| crystal | symmetry | system | method | remark | result | experimental value |
|---|---|---|---|---|---|---|
| ordered Mg0.25Zn0.75O | #156 | temperature: 300, grain: 20 | Boltzmann equation in r²SCAN | - | mean lattice thermal conductivity at 300 K by the Boltzmann equation in r2SCAN 34.08 W/(m K); lattice thermal conductivity in its worst direction at 300 K by the Boltzmann equation in r2SCAN 25.75 W/(m K); ratio of the best direction's lattice thermal conductivity to the worst's at 300 K by the Boltzmann equation in r2SCAN 1.49; mean width of the phonons, as a share of their frequency, at 300 K by the Boltzmann equation in r2SCAN 0.82 %; share of the lattice thermal conductivity that is tunnelling between modes at 300 K by the Boltzmann equation in r2SCAN 0.50 %; mean lattice thermal conductivity in r2SCAN at 300 K in grains of 20 nm 9 W/(m K) | - |
| Be2GeO4 | R-3 | temperature: 300 | Boltzmann equation in r²SCAN | - | mean lattice thermal conductivity at 300 K by the Boltzmann equation in r2SCAN 32.88 W/(m K); lattice thermal conductivity in its worst direction at 300 K by the Boltzmann equation in r2SCAN 27.79 W/(m K); ratio of the best direction's lattice thermal conductivity to the worst's at 300 K by the Boltzmann equation in r2SCAN 1.55; mean width of the phonons, as a share of their frequency, at 300 K by the Boltzmann equation in r2SCAN 0.41 %; share of the lattice thermal conductivity that is tunnelling between modes at 300 K by the Boltzmann equation in r2SCAN 1.59 % | - |
| Al2AuKTe3Se | #142 | temperature: 300 | Boltzmann equation in r²SCAN | - | mean lattice thermal conductivity at 300 K by the Boltzmann equation in r2SCAN 0.32 W/(m K); lattice thermal conductivity in its worst direction at 300 K by the Boltzmann equation in r2SCAN 0.31 W/(m K); ratio of the best direction's lattice thermal conductivity to the worst's at 300 K by the Boltzmann equation in r2SCAN 1.08; mean width of the phonons, as a share of their frequency, in r2SCAN at 300 K 6.8 %; share of the lattice thermal conductivity that is tunnelling between modes in r2SCAN at 300 K 54 % | - |
| ZnAs | #61 | temperature: 300 | Boltzmann equation in r²SCAN | - | mean lattice thermal conductivity at 300 K by the Boltzmann equation in r2SCAN 3.36 W/(m K); lattice thermal conductivity in its worst direction at 300 K by the Boltzmann equation in r2SCAN 2.88 W/(m K); ratio of the best direction's lattice thermal conductivity to the worst's at 300 K by the Boltzmann equation in r2SCAN 1.26; mean width of the phonons, as a share of their frequency, at 300 K by the Boltzmann equation in r2SCAN 3.89 %; share of the lattice thermal conductivity that is tunnelling between modes at 300 K by the Boltzmann equation in r2SCAN 6.09 % | thermal conductivity 2 W/(m K) (295 K, total conductivity measured at 2-400 K) |
| WAlO4 | #12 | temperature: 300 | Boltzmann equation in r²SCAN | - | mean lattice thermal conductivity at 300 K by the Boltzmann equation in r2SCAN 32.73 W/(m K); lattice thermal conductivity in its worst direction at 300 K by the Boltzmann equation in r2SCAN 19.36 W/(m K); ratio of the best direction's lattice thermal conductivity to the worst's at 300 K by the Boltzmann equation in r2SCAN 2.32; mean width of the phonons, as a share of their frequency, at 300 K by the Boltzmann equation in r2SCAN 0.88 %; share of the lattice thermal conductivity that is tunnelling between modes at 300 K by the Boltzmann equation in r2SCAN 1.47 % | - |
| InFeCu2Se4 | #115 | temperature: 300 | Boltzmann equation in r²SCAN | without scattering by spins | mean lattice thermal conductivity at 300 K by the Boltzmann equation in r2SCAN 6.36 W/(m K); lattice thermal conductivity in its worst direction at 300 K by the Boltzmann equation in r2SCAN 5.15 W/(m K); ratio of the best direction's lattice thermal conductivity to the worst's at 300 K by the Boltzmann equation in r2SCAN 1.35 | - |
| MgSr3BaRbSbTe4 | #129 | temperature: 300 | Boltzmann equation in r²SCAN | - | mean lattice thermal conductivity at 300 K by the Boltzmann equation in r2SCAN 3.03 W/(m K); lattice thermal conductivity in r2SCAN at 300 K in the worst direction 1.07 W/(m K); ratio of the lattice thermal conductivity in r2SCAN at 300 K in the best direction to that in the worst 3.8; mean width of the phonons, as a share of their frequency, in r2SCAN at 300 K 1.6 %; share of the lattice thermal conductivity that is tunnelling between modes at 300 K by the Boltzmann equation in r2SCAN 6.37 % | - |
| CoAlB2O6 | #13 | temperature: 300, grain: 20 | Boltzmann equation in r²SCAN | - | mean lattice thermal conductivity at 300 K by the Boltzmann equation in r2SCAN 42.96 W/(m K); lattice thermal conductivity in its worst direction at 300 K by the Boltzmann equation in r2SCAN 39.04 W/(m K); ratio of the best direction's lattice thermal conductivity to the worst's at 300 K by the Boltzmann equation in r2SCAN 1.19; mean width of the phonons, as a share of their frequency, at 300 K by the Boltzmann equation in r2SCAN 0.49 %; share of the lattice thermal conductivity that is tunnelling between modes at 300 K by the Boltzmann equation in r2SCAN 1.11 %; mean lattice thermal conductivity in r2SCAN at 300 K in grains of 20 nm 12.2 W/(m K) | - |
| AlAsO4 | #65 | temperature: 300 | Boltzmann equation in r²SCAN | - | mean lattice thermal conductivity at 300 K by the Boltzmann equation in r2SCAN 48.97 W/(m K); lattice thermal conductivity in its worst direction at 300 K by the Boltzmann equation in r2SCAN 25.65 W/(m K); ratio of the best direction's lattice thermal conductivity to the worst's at 300 K by the Boltzmann equation in r2SCAN 2.70; mean width of the phonons, as a share of their frequency, at 300 K by the Boltzmann equation in r2SCAN 0.78 %; share of the lattice thermal conductivity that is tunnelling between modes at 300 K by the Boltzmann equation in r2SCAN 0.70 % | - |
| Zr3Sc4O12 | #2 | temperature: 300 | Boltzmann equation in r²SCAN | - | mean lattice thermal conductivity at 300 K by the Boltzmann equation in r2SCAN 4.04 W/(m K); lattice thermal conductivity in r2SCAN at 300 K in the worst direction 3.70 W/(m K); ratio of the best direction's lattice thermal conductivity to the worst's at 300 K by the Boltzmann equation in r2SCAN 1.26; mean width of the phonons, as a share of their frequency, at 300 K by the Boltzmann equation in r2SCAN 3.43 %; share of the lattice thermal conductivity that is tunnelling between modes at 300 K by the Boltzmann equation in r2SCAN 19.56 % | - |
| Pt2Fe6LaNaSb24 | #148 | temperature: 300 | Boltzmann equation in r²SCAN | - | mean lattice thermal conductivity at 300 K by the Boltzmann equation in r2SCAN 3.13 W/(m K); lattice thermal conductivity in its worst direction at 300 K by the Boltzmann equation in r2SCAN 3.12 W/(m K); ratio of the best direction's lattice thermal conductivity to the worst's at 300 K by the Boltzmann equation in r2SCAN 1.01; mean width of the phonons, as a share of their frequency, at 300 K by the Boltzmann equation in r2SCAN 0.80 %; share of the lattice thermal conductivity that is tunnelling between modes at 300 K by the Boltzmann equation in r2SCAN 7.00 % | - |
| ordered K0.5Na0.5In0.25Al0.75BiSb3 | #6 | temperature: 300 | Boltzmann equation in r²SCAN+rVV10 | - | mean lattice thermal conductivity at 300 K by the Boltzmann equation in r2SCAN 0.86 W/(m K); lattice thermal conductivity in its worst direction at 300 K by the Boltzmann equation in r2SCAN 0.43 W/(m K); ratio of the best direction's lattice thermal conductivity to the worst's at 300 K by the Boltzmann equation in r2SCAN 3.95; mean width of the phonons, as a share of their frequency, at 300 K by the Boltzmann equation in r2SCAN 2.94 %; share of the lattice thermal conductivity that is tunnelling between modes at 300 K by the Boltzmann equation in r2SCAN 10.72 % | - |
| Be6SiO8 | #121 | temperature: 300 | Boltzmann equation in r²SCAN | - | mean lattice thermal conductivity at 300 K by the Boltzmann equation in r2SCAN 100.85 W/(m K); lattice thermal conductivity in its worst direction at 300 K by the Boltzmann equation in r2SCAN 96.24 W/(m K); ratio of the best direction's lattice thermal conductivity to the worst's at 300 K by the Boltzmann equation in r2SCAN 1.07; mean width of the phonons, as a share of their frequency, at 300 K by the Boltzmann equation in r2SCAN 0.25 %; share of the lattice thermal conductivity that is tunnelling between modes at 300 K by the Boltzmann equation in r2SCAN 0.57 % | - |
| GeSi3C4 | I-42m | temperature: 300 | Boltzmann equation in r²SCAN | - | mean lattice thermal conductivity at 300 K by the Boltzmann equation in r2SCAN 181.95 W/(m K); lattice thermal conductivity in r2SCAN at 300 K in the worst direction 179 W/(m K); ratio of the best direction's lattice thermal conductivity to the worst's at 300 K by the Boltzmann equation in r2SCAN 1.03; mean width of the phonons, as a share of their frequency, at 300 K by the Boltzmann equation in r2SCAN 0.17 %; share of the lattice thermal conductivity that is tunnelling between modes at 300 K by the Boltzmann equation in r2SCAN 0.06 % | - |
| Pt13As2S24 | #12 | temperature: 300 | Boltzmann equation in r²SCAN | - | mean lattice thermal conductivity at 300 K by the Boltzmann equation in r2SCAN 42.51 W/(m K); mean width of the phonons, as a share of their frequency, in r2SCAN at 300 K 0.3 %; share of the lattice thermal conductivity that is tunnelling between modes at 300 K by the Boltzmann equation in r2SCAN 0.45 % | - |
| BiAlTeO6 | P-31c | temperature: 300 | Boltzmann equation in r²SCAN | - | mean lattice thermal conductivity at 300 K by the Boltzmann equation in r2SCAN 6.53 W/(m K); lattice thermal conductivity in r2SCAN at 300 K in the worst direction 5.10 W/(m K); ratio of the best direction's lattice thermal conductivity to the worst's at 300 K by the Boltzmann equation in r2SCAN 1.42; mean width of the phonons, as a share of their frequency, at 300 K by the Boltzmann equation in r2SCAN 1.17 %; share of the lattice thermal conductivity that is tunnelling between modes at 300 K by the Boltzmann equation in r2SCAN 5.80 % | - |